Crystal	Space group	Case	observed	Method	Remark	Volume [Å³/atom]
wurtzite HgTe	#186	-	HgTe (F-43m): volume 34.01 Å³/atom (diffraction)	LDA	-	34
TiTaC₂	#123	-	-	r2SCAN+rVV10	-	11
gamma-CuCl	-	-	volume 19.90 Å³/atom (diffraction)	revTPSS	-	20
ordered Ba₀.₇₅Sr₀.₂₅SnO₃	#25	-	-	PBE	-	15
Pb₂FeNbO₆	#123	-2% uniaxial strain along [001]	-	PBE	not the ground state	13
ordered Sn₀.₅Si₀.₅O₂	#65	-	-	rigid-ion Morse (force field)	-	10
FeB-type TiSi	-	+2.4% biaxial strain in the (001) plane	-	PBEsol	-	15
Al₃P₂As	#156	+0.75% uniaxial strain along [0001]	-	GFN1-xTB (tight binding)	-	22
VPt₃S₈	#10	-	-	PBE+D3(BJ)	-	17
Pb₃S₂Se	#71	-0.75% uniaxial strain along [100]	-	optB88-vdW	-	29
AgAu₂N	#123	-	-	LDA	-	18
AlPS₄	#23	+1.6% biaxial strain in the (001) plane	unstrained AlPS4 (P222): volume 23.99 Å³/atom (diffraction)	r2SCAN+D3(BJ)	-	24
PdSe	#216	-	PdSe (P42/mbc): volume 19.50 Å³/atom (153 K, diffraction)	PET-OMAD-S (machine-learned potential)	-	22
Cd4S2SeTe	P4mm	-	-	rev-vdW-DF2	-	24
As₂O₃	#132	-	As2O3 (P21/c): volume 16.25 Å³/atom (100 K, diffraction)	r²SCAN	-	13
ordered PbSn₂S₁.₅Se₁.₅	#10	-	-	MACE-MPA-0 (machine-learned potential)	-	27
CaFe₂PAs	#107	-3% uniaxial strain along [100]	-	LDA	-	14
ordered Sc₀.₇₅In₀.₂₅N	#166	-2% biaxial strain in the (0001) plane	-	PET-OMAD-S+D3(BJ) (machine-learned potential)	-	11
tetragonal Sr₂NiWO₆	-	-	volume 12.22 Å³/atom (diffraction)	r²SCAN	not the ground state	12
Cr₃GaP	#221	-	-	PBEsol	-	15
ordered GeS₀.₅Se₀.₅	#166	-	-	PET-OMAD-S (machine-learned potential)	-	20
CsPbClBr₂	#123	-4.5% uniaxial strain along [100]	-	LDA	-	36
ordered Ba₀.₅Ca₀.₅TiO₃	#99	-3% biaxial strain in the (001) plane	-	PBE	-	13
ordered Zr₁.₅Ti₁.₅Hg	#155	-1% biaxial strain in the (10-10) plane	-	LDA	-	18
ordered W₀.₂₅Mo₀.₇₅S₂	#25	at 1.5 GPa	-	GFN1-xTB (tight binding)	doubtful: it relaxed to a cell whose proportions differ from the given one's by over 8%	17
B3 MgO	-	-	MgO (Fm-3m): volume 9.34 Å³/atom (300 K, diffraction)	PBE	-	12
Ge₅Si₇	#156	+1% uniaxial strain along [1-100]	-	Tersoff (force field)	-	21
Sn₃N₄	#220	-	-	MACE-MPA-0 (machine-learned potential)	-	15
AlB₅N₆	#187	-	-	r2SCAN+D3(BJ)	-	10
löllingite-type RuAs₂	-	-	volume 16.61 Å³/atom (diffraction)	RPBE	-	17
ordered Ge₀.₇₅Si₀.₂₅O₂	#3	-	-	PBE	-	9
ordered Zn₀.₅Cd₀.₅Ga₀.₅Al₁.₅O₄	#160	-0.75% biaxial strain in the (0001) plane	-	MACE-MPA-0 (machine-learned potential)	-	10